{"compound": "spinel zinc ferrite", "method": "PBEsol", "remark": "not the ground state", "mean atomic volume [Å³ per atom]": 10.3, "experimental value": "volume 10.74 Å³/atom (diffraction)"}
{"compound": "ordered Hf₀.₅Ti₀.₅O₂", "space_group": "P2₁/m, monoclinic", "method": "PBEsol", "mean atomic volume [Å³ per atom]": 18.4}